DFT results

r²SCAN gives a two-dimensional crystal of hexagonal NbSe2 (P6_3/mmc) (2 monolayers) a calculated band gap of 0.00 eV. Measurements on bulk NbSe2 (P63/mmc) find a band gap of 0 eV (a metal, no gap).
HSE06@PBE predicts that the (1 0 0) face of monoclinic ordered Ga0.4Al0.6Sb (C2) (19.4 Å slab) has a calculated band gap of 0.91 eV.
GGA-PBEsol gives monoclinic O8Ta3W (C2/m) a calculated band gap of 0.00 eV.
GGA-PBEsol gives orthorhombic As2Ba2Pb (Cmc2_1) a calculated band gap of 0.16 eV.